compound & symmetry & system & observed & theory & result \\
\hline
UReB3 & P63/mmc & +1.2% biaxial strain in the (0001) plane & unstrained UReB3 (P63/mmc): volume 11.40 Å³/atom (diffraction) & mBEEF & volume 11.2 Å^3/atom \\
GaAu$_2$Mn & #225 & - & - & rSCAN & calculated band-gap energy 0.00 eV \\